Calculated properties

Task: estimate the r2SCAN with spin-orbit coupling result for hexagonal B2S4W [P-6].
Answer: energy gap from the r2SCAN meta-GGA with spin-orbit interaction 1.61 eV

Measurements on CdGa2Se4 (defect chalcopyrite, I-4) find a band gap of 2.43 eV (298 K).
Task: estimate the r2SCAN with spin-orbit coupling result for rhombohedral cadmium gallium selenide [R3].
Answer: energy gap from the r2SCAN meta-GGA with spin-orbit interaction 1.89 eV

Experimentally, Ga0.5In0.5As (alloy, F-43m) has a band gap of 0.75 eV.
Q: What does r2SCAN with spin-orbit coupling give for CuAu-I ordered InGaAs2 [P-4m2]?
A: The energy gap from the r2SCAN meta-GGA with spin-orbit interaction is 0.27 eV.

In the lab, AlAs (F-43m) shows a band gap of 2.16 eV.
Task: estimate the r2SCAN with spin-orbit coupling result for WZ aluminum arsenide.
Answer: energy gap from the r2SCAN meta-GGA with spin-orbit interaction 2.03 eV

Q: What does r2SCAN with spin-orbit coupling give for Zn5In4As4Te5 [Imm2]?
A: The energy gap from the r2SCAN meta-GGA with spin-orbit interaction is 0.77 eV.